Simulation summary

1. MoWGe₂Si₂ [Amm2, orthorhombic]: PBE volume per atom 15 Å^3/atom
2. Hf₂Si₂PBr [P4mm, tetragonal]: revPBE volume per atom 19 Å^3/atom
3. pyrite-type PtP2 [Pa-3]: PBE volume per atom 16 Å^3/atom; vs experimental value: volume = 15.40 Å³/atom (diffraction)
4. SiC [Cm, monoclinic]: PBE volume per atom 11 Å^3/atom; vs experimental value: SiC (R3m): volume = 10.36 Å³/atom (diffraction)